Lu1 O3 Sc1 (R-3c, rhombohedral) by SevenNet-l3i5+D3(BJ) (machine-learned potential) -> C44 52.61 GPa
HfZrTi2Cr8 (P3m1), on the lattice of HfZrTi2W8 by PBE (remark: doubtful) -> calculated band gap 0.00 eV
PtSSe, sheet, -0.8% biaxial strain in its plane by PBEsol (remark: without LO-TO splitting) -> top zone-centre optical mode 322 1/cm
α-quartz SiO2 (P3221) by LDA -> mean atomic volume 11.6 Å3/atom [experiment: volume = 12.55 Å³/atom (diffraction)]